| Crystal | Symmetry | Case | measured | Functional | Remark | Theoretical band gap Eg [eV] |
|---|---|---|---|---|---|---|
| Nb6CN2 | P-3m1 | -2% isotropic strain within the (0001) plane | - | PBEsol | - | 0.0 |
| Mo3InSe3 | P63/m | -2% isotropic strain within the (0001) plane | unstrained Mo3InSe3 (P63/m): band gap = 0 eV (a metal, no gap) | PBEsol | - | 0.0 |
| beta-HfMo2O8 | C2/c | +2% biaxial strain in the (001) plane, other dimensions held | - | PBEsol | - | 2.8 |
| Ta2Nb2CuAgAl10 | I4/mmm | +3% biaxial strain in the (001) plane, other dimensions held | - | PW91 | - | 0.0 |
| WSeTe | Cmc21 | - | - | B3LYP | - | 1.7 |
| CdIn2Se4 | P-42m | - | band gap = 1.55 eV (α, indirect, photoconductivity) | HSE06@PBE | - | 1.7 |
| ordered SnS0.5Se1.5 | - | atomically thin sheet | - | BLYP | - | 0.8 |
| Sn4C3Ge | P3m1 | -1.2% biaxial strain in the (11-20) plane | - | LDA | - | 0.0 |
| BaPbTeSe | R3m | uniaxial strain ∥ [0001]: +1% | - | HSE06 | - | 2.0 |
| PbSc2B2O7 | R32 | - | - | HSE06 | - | 5.6 |
| Be3La2P4 | P-6m2 | - | - | AM05 | - | 0.0 |
| Pb2SnTiO6 | P4mm | at p = 6 GPa | - | LDA | - | 1.7 |
| SnPS3 | P21/c | +0.75% biaxial strain in the (001) plane | - | PBE | - | 1.8 |
| ordered Si0.125Ge0.875 | P3m1 | uniaxial strain ∥ [0001]: -4.5% | - | PBE0 | doubtful: the step to a band edge, which was taken from another method's bands, may not hold here | 0.4 |
| 2H-WS2 | P63/mmc | -0.75% uniaxial strain along [11-20] | unstrained WS2 (layer-type, P63/mmc): band gap = 1.35 eV | GW (G0W0@PBE) | - | 1.5 |
| HfTiSi2 | P21/m | +2.4% biaxial strain in the (001) plane | - | r2SCAN | - | 0.0 |
| Hf2N | P42/mnm | at p = 8 GPa | - | SCAN | - | 0.0 |
| ordered Mg0.2Zn0.8O | R3m | - | Mg0.2Zn0.8O (alloy, wurtzite, P63mc): optical gap = 3.75 eV (film, 300 K, nominal composition, Mg fraction 0.1725 by EDX, Tauc plot of absorption) | HSE06 | - | 2.7 |
| Li2NbBiO6 | R3 | +4.5% isotropic strain within the (0001) plane | - | HSE06 | - | 2.5 |
| Ag2CO3 | P-1 | - | Ag2CO3 (monoclinic, P21/m): band gap = 2.5 eV | PBE | - | 1.1 |
| Na3ScF6 | Fm-3m | - | - | GW (G0W0@PBEsol) | - | 9.5 |
| tetragonal K2SnCl6 | - | - | - | PBE | - | 2.7 |
| In3GaN2As2 | P3m1 | - | - | PBEsol | - | 0.0 |
| hexagonal GaP | - | - | GaP (P63mc): band gap = 2.19 eV (nanostructure, film, 10 K, photoluminescence excitation) | GW (G0W0@PBE) | - | 1.9 |
| AlBN2 | Cm | - | - | r2SCAN | - | 0.0 |
| GeSi4C5 | R3m | - | - | HSE06 | - | 2.6 |
| ErBi2O4Cl | P4/mmm | - | - | HSE06 | - | 2.4 |
| ScLuO3 | I4/mcm | - | - | PBE0 | - | 3.6 |
| ordered ZnS0.5Se0.5 | P-4m2 | - | - | mBJ | - | 3.2 |
| Sn2Ge3Si3 | Cm | +0.8% uniaxial strain along [001] | - | LDA | - | 0.0 |
| Cr2PtSe2Te4 | P3m1 | - | - | HSEsol | - | 0.0 |
| ScInAlN3 | Cm | -3.6% biaxial strain in the (001) plane | - | PBE0 | - | 3.9 |